First-principles data

intermetallic FeCo2 [P-3m1], substitutional copper on the iron site, 1 of 12 replaced; PBEsol; N(E) within ~0.4 eV of EF: 1.056 states/eV per atom; DOS spin polarization near EF: -67.57 %; total spin moment per cell: 70.59 μ_B; maximum spin magnetic moment on a single atom: 2.697 μ_B
scandium manganese fluoride (ScMnF5) [C2/c], neutral vacancy on the fluorine sublattice (site 1 of 3), periodic cell with 28 atoms; r2SCAN+rVV10; total spin moment per cell: 19 μ_B; maximum spin magnetic moment on a single atom: 4.336 μ_B
tantalum titanium vanadium carbide (Ta3TiVC5) [I4mm], neutral vacancy on the carbon sublattice (next to 5 Ta and 1 Ti), periodic cell with 50 atoms; r2SCAN+SOC; N(E) within ~0.4 eV of EF: 0.376 states/eV per atom
As2 Fe5 Sb2 [Imm2]; HSE06; net spin moment: 1.5 μ_B/atom
intermetallic Sc2CuGa2 [C2/m], neutral vacancy on the copper sublattice, periodic cell with 30 atoms; r2SCAN; N(E) within ~0.4 eV of EF: 0.634 states/eV per atom
intermetallic Ca2CdAg [P4/mmm]; PBEsol; volume per atom: 25 Å^3/atom
palladium thallium fluoride (PdTl2F6) [P-3m1]; HISS; calculated band gap Eg: 4.2 eV
intermetallic Y2Cu6Al [P-3m1], (11-20) slab, 10.7-Å-thick slab; BLYP (remark: doubtful: it includes the strain energy of another functional's geometry); γ_surf: 1.1 J/m^2
Cu3Au-type Pt3Sn, substitutional cadmium on the platinum site, 1 of 24 replaced; r2SCAN+SOC; N(E) within ~0.4 eV of EF: 0.300 states/eV per atom
Na2NiPbO4 [P2/m]; optB86b-vdW; maximum spin magnetic moment on a single atom: 1.527 μ_B
strontium gold indium germanide (SrAuIn2Ge) [I4mm], substitutional hafnium on the strontium site, 1 of 5 replaced; PBEsol; N(E) within ~0.4 eV of EF: 0.388 states/eV per atom
hafnium titanium selenide (Hf3TiSe8) [P-3m1], substitutional arsenic on the selenium site (site 3 of 4), 1 of 24 replaced; rev-vdW-DF2 (remark: doubtful: it includes the strain energy of another functional's geometry); substitution energy: 1.6 eV
intermetallic Pt5Cu3 [R-3m]; EAM (force field); C44: 54.46 GPa; polycrystalline Poisson's ratio ν (Hill average): 0.374; longitudinal wave speed cL in a polycrystal: 4.115 km/s; polycrystalline transverse sound velocity: 1.846 km/s; Debye temperature from elastic constants: 261.1 K
Ca3 Cu1 N2 O1 [P4/mmm]; PBEsol; minimum optical phonon frequency ω_min at the Γ point (imaginary modes negative): 134.4 cm-1
tantalum silicide (Ta3Si2) [P4/mbm], neutral tantalum-on-silicon antisite defect, periodic cell with 30 atoms; HISS; N(E) within ~0.4 eV of EF: 0.374 states/eV per atom
tin lead cadmium sulfide (SnPb2Cd2S5) [Cm]; r2SCAN; mean nearest-neighbour (NN) distance of lead for a coordination number of 6: 2.949 angstrom; mean nearest-neighbour (NN) distance of tin for a coordination number of 6: 2.927 angstrom
Bi2 Cu2 In1 O4 Se2 [I4/mmm], substitutional tin on the indium site, 1 of 4 replaced; rVV10 (remark: doubtful: the cell's symmetry or starting geometry may have kept it from a lower structure); avg. dopant–NN distance (8 neighbors): 2.287 angstrom
Ca2AuGa [P4/mmm]; PET-OMat-S (machine-learned potential); bulk modulus B: 45 GPa
strontium niobium oxide (SrNb2O6) [C2/m]; DD-PBE0; calculated maximum gap around the Fermi energy: 5.871 eV; calculated highest occupied to lowest unoccupied eigenvalue gap: 5.871 eV; vs experiment: SrNb2O6 (P21/c): band gap = 4.18 eV (powder, UV-vis diffuse reflectance absorption edge)
CaZrIr2Al [I-4m2], (100) surface, 8.4 Å film; r2SCAN; average nearest-neighbor distance: 2.625 angstrom; slab thickness d between the centres of the outermost atoms: 6.532 angstrom; shortest interatomic distance: 2.459 angstrom
potassium lithium tin telluride (K2Li2SnTe4) [Fmm2], (110) slab, 4.3-Å-thick slab; LDA; ionisation energy: 5.3 eV
intermetallic ZrNb3Ta2Au4 [Amm2]; HSE12; volume per atom: 18 Å^3/atom
intermetallic CoPtCu12 [R-3]; HSE06 (remark: not the ground state); calculated band gap Eg: 0.0 eV
P2 S3 [Pmn2_1], atomically thin sheet, 4-layer; HSE06+D3; calculated minimum vertical band gap: 3.476 eV
manganese zinc fluoride (MnZnF4) [P2_1/c], (010) slab, 9.6-Å-thick slab; PBEsol (remark: not the ground state); net spin moment: 0.8 μ_B/atom
intermetallic CoPdNi2 [I-4m2], (100) slab, 8.9-Å-thick slab; PBEsol; γ_surf: 2.4 J/m^2
yttrium nickel bromide (Y6NiBr10) [P-1], (010) slab, 8.1-Å-thick slab; PBEsol+U; calculated minimum vertical band gap: 0.469 eV
Co3N [P6322], F substituting for N, 1 in 6; PBEsol+DMFT; largest long-lived d-shell local moment in the paramagnetic state: 1.169 μ_B; instantaneous d-shell moment (maximum over sites): 1.744 μ_B
Ag1 H1 S1 [Ama2], (110) slab, 6.5-Å-thick slab; PBEsol; CBM depth below vacuum: 3.3 eV
Ag2 S2 Sn1 Te1 [Cmc2_1], (100) slab, 18.4-Å-thick slab; HSE06; γ_surf: 0.1 J/m^2
B1 Rb1 S3 [P2_1/c], substitutional potassium on the rubidium site, 1 of 8 replaced; HSE06; calculated maximum gap around the Fermi energy: 3.483 eV; calculated highest occupied to lowest unoccupied eigenvalue gap: 3.483 eV
Cd5 S3 Te2 [Imm2], (100) slab, 4.3-Å-thick slab; HSE06; average nearest-neighbor distance: 2.526 angstrom; slab thickness d between the centres of the outermost atoms: 3.164 angstrom; shortest interatomic distance: 2.458 angstrom